Compound; Space group; System; Theory; Remark; V/N [Å³ per atom]; measured
O₅Ta₂; C2/m; -0.5% equibiaxial strain in (001); LDA; -; 13; unstrained O5Ta2 (Pmmm): volume 12.73 Å³/atom (diffraction)
GeSi3; Cm; -; GFN1-xTB (tight binding); -; 23; -
AuBe; Pm-3m; -; LDA; -; 12; AuBe (P213): volume 12.71 Å³/atom (diffraction)
Ru; -; +2.25% equibiaxial strain in (101̄0); PBEsol; -; 14; unstrained Ru (P63/mmc): volume 13.57 Å³/atom (diffraction)
Fe4Ni; Fmmm; -; PBEsol; -; 11; -
Cu₂O; Pn3̄m; +2.4% equibiaxial strain in (001); PET-OMAD-S (machine-learned potential); -; 13; unstrained Cu2O (Pn-3m): volume 12.96 Å³/atom (diffraction)
HfO₄Zr; P4̄m2; +1.5% equibiaxial strain in (001); PBE; -; 12; -
AgAu₇; Fm3̄m; -; r2SCAN; -; 17; -
Al₃Co₂NbTi₂; Pmm2; under uniaxial strain of -3.6% in the [100] direction; PET-OMat-S (machine-learned potential); -; 15; -
As₃Ga₂In₂P; P3m1; -; PBE; -; 26; -
N₂NbZr; Imma; -; MACE-MPA-0 (machine-learned potential); -; 12; -
CoFe₇; P2/m; -; MEAM (force field); -; 12; -
Si6C5Ge; Cm; -1.6% uniaxial strain along [001]; PBEsol; -; 12; -
CdMgO₄Zn₂; Pm; under uniaxial strain of -1% in the [001] direction; LDA; -; 12; -
Hf₃Zn; Pmm2; -; PBEsol; -; 20; -
orthorhombic Ge₂Mo; -; -3% equibiaxial strain in (001); PBEsol; -; 15; unstrained Ge2Mo (Pnma): volume 15.65 Å³/atom (diffraction)
Al₃AsGa₃N₅; Cm; +1% equibiaxial strain in (010); PET-OMat-S (machine-learned potential); -; 13; -
IrNiPt₂Si₄; Pm; -; LDA; -; 14; -
AlCoFe₂; P4/mmm; -; PBEsol; -; 11; -
AlIn₅N₆; Cm; -; PET-MAD-S 1.6 (machine-learned potential); -; 15; -
CrMoN₄W₂; Cm; -; PBE; doubtful; 10; -
AsSSb₃Te₅; R3m; -; PBE+D3(BJ); -; 29; -
RuCo3NiSi10; Imm2; +2% biaxial strain in the (001) plane; PBEsol; -; 13; -
O₆SnSr₂Ti; Pmm2; -; SevenNet-0 (machine-learned potential); -; 13; -
Sr2HfTiO6; P4/mmm; -; PBE; -; 13; -
W3Mo2N5; Cm; -1% biaxial strain in the (100) plane; PET-OMat-S (machine-learned potential); -; 10; -
wurtzite MgS; P63mc; -; PET-OMat-S+D3(BJ) (machine-learned potential); -; 22; MgS (Fm-3m): volume 17.61 Å³/atom (diffraction)
B1 TeYb; -; -; PBE; doubtful; 32; volume 32.25 Å³/atom (diffraction)
rock-salt CSi; Fm3̄m; -; PBE+D3; -; 8; CSi (27-layer polytype, R3m): volume 10.34 Å³/atom (diffraction)
GeSi5N8; Pm; -3.6% biaxial strain in the (001) plane; PBE; -; 10; -
hexagonal GeSb4Te7; P-3m1; +2% biaxial strain in the (0001) plane; rev-vdW-DF2; -; 32; -
alpha-Ti; P63/mmc; -; PBE; -; 17; volume 17.66 Å³/atom (diffraction)